Simulation summary

According to DFT-PBEsol, KLiTa2O6 (R3) (-0.75% biaxial strain in the (0001) plane) has a strain energy of 0.972 meV per atom and a direction-averaged in-plane stress σ_ip (positive for tension) of -1.294 GPa.

At the LAK level, MgSe (magnesium selenide) (P6_3mc, hexagonal) shows a conduction-band effective mass of 0.23 m_e.

At the PBE+D3 level, AgCuZn2 (P4/mmm, tetragonal) shows a computed band gap of 0.0 eV.

According to SevenNet-0 (machine-learned potential), NaIrSi3 (I4mm, tetragonal) (remark: doubtful: it relaxed to a cell whose proportions differ from the given one's by over 8%) has a Hill shear modulus of 20.56 GPa, a VRH Young's modulus of 57.68 GPa, a C11 of 127.8 GPa, a C12 of 60.32 GPa, a C13 of 100.2 GPa and a C33 of 157.9 GPa.

At the LAK level, K2PdPbO4 (I-4m2) shows a N(E) within ~0.2 eV of E_F of 0.227 states/eV per atom.

At the MACE-MPA-0 (machine-learned potential) level, ordered Pt2Ge0.75Si0.25 (Pmm2, orthorhombic) (remark: doubtful: it relaxed to a cell whose proportions differ from the given one's by over 8%) shows a formation energy from the elements of -0.3 eV per atom.

According to r²SCAN+rVV10, MoGe2 (molybdenum digermanide) (Pnma, orthorhombic) (under uniaxial strain of +3% in the [001] direction, other dimensions fixed) has a N(E) within ~0.4 eV of E_F of 0.138 states/eV per atom.

At the DFT-PBE level, Sb4AlP5 (R3m, rhombohedral) shows a density ρ of 3.389 g/cm3, an average nearest-neighbor distance of 2.535 Å, an a of 3.800 Å, a cell length c of 78.64 Å and a Sb-site bond length averaged over the 4 nearest neighbours of 2.908 Å.

At the DFT (LDA) level, Cr2Te3 (dichromium tritelluride) (R-3, rhombohedral) (under uniaxial strain of +1.2% in the [0001] direction) shows a mean atomic volume of 22 A^3/atom. In experiments on unstrained Cr2Te3 (P-31c), the volume is 24.27 Å³/atom (diffraction).

According to SCAN, HgCuTa2O6 (R32, rhombohedral) has a computed band gap of 0.0 eV.

At the DFT-PBE level, PbGe9 (Imm2) shows a mean atomic volume of 26 A^3/atom.

At the DFT-PBE level, Zn2InGaO5 (P6_3/mmc, hexagonal) shows an a of 3.351 Å, a cell length c of 22.71 Å, a density ρ of 5.944 g/cm3 and an average nearest-neighbor distance of 2.003 Å. Experimentally, it has a = 3.291, c = 22.485 Å (single crystal, single-crystal XRD).

According to PET-OMat-S (machine-learned potential), FeCoPtNi (Pmmm, orthorhombic) (remark: without LO-TO splitting) has a highest Γ-point phonon frequency of 240 1/cm.

At the DFT-PBE level, In4Ga3P2As5 (R3m) (+1.2% biaxial strain in the (0001) plane) shows a mean atomic volume of 27 A^3/atom.

At the rev-vdW-DF2 level, VSnS4 (P-3m1, trigonal) (under uniaxial strain of +1% in the [1-100] direction) shows a N(E) within ~0.2 eV of E_F of 0.336 states/eV per atom, a spin polarisation in the vicinity of the Fermi level of 88.58 % and a largest local magnetic moment (spin contribution) of 1.098 Bohr magnetons.

At the DFT-r2SCAN level, ordered Cd0.25Zn0.75O (R3m, rhombohedral) (in the MgZn3O4 lattice) shows a computed band gap of 0.5 eV. In experiments on Cd0.25Zn0.75O (alloy, P63mc), the band gap is 2.46 eV (film, near-band-edge luminescence).

At the DFT-PBEsol level, HfPtS4 (P2/m) (+0.8% biaxial strain in the (001) plane) (remark: doubtful: the k-points may have missed a band edge, or a crossing of bands) shows a conduction-band effective mass of 0.45 m_e.

At the revPBE level, Au (Fm-3m) (+0.8% biaxial strain in the (001) plane) shows a mean atomic volume of 18 A^3/atom. Experiment gives unstrained Au (Fm-3m) a volume of 16.88 Å³/atom (293 K, diffraction).

At the DFT-PBEsol level, ordered Al0.5Sc0.25In0.25N (P2/m, monoclinic) (under uniaxial strain of +1.6% in the [001] direction) (remark: doubtful) shows a conduction-band effective mass of 0.54 m_e.

At the DFT-r2SCAN level, HfNbCN (R3m) (+3% uniaxial strain along [1-100], other dimensions held) shows an average nearest-neighbor distance of 2.251 Å, a minimum first-shell coordination distance d_min of N of 2.278 Å and a largest N–ligand distance in the first coordination shell of 2.347 Å.

According to DFT (LDA), InGaPI (P4mm, tetragonal) has a formation energy from the elements of -0.1 eV per atom.

At the PBE+D3(BJ) level, ZrSSe (C2/m) shows a bulk modulus B_0 of 37 GPa.

At the PET-OMAD-S (machine-learned potential) level, NbMo2 (P-3m1) (+1.2% biaxial strain in the (0001) plane) shows a strain energy of 3.473 meV per atom and a direction-averaged in-plane stress σ_ip (positive for tension) of 2.962 GPa.

At the r²SCAN+rVV10 level, La2TiRuO6 (P4/mmm, tetragonal) shows a N(E) within ~0.2 eV of E_F of 0.222 states/eV per atom.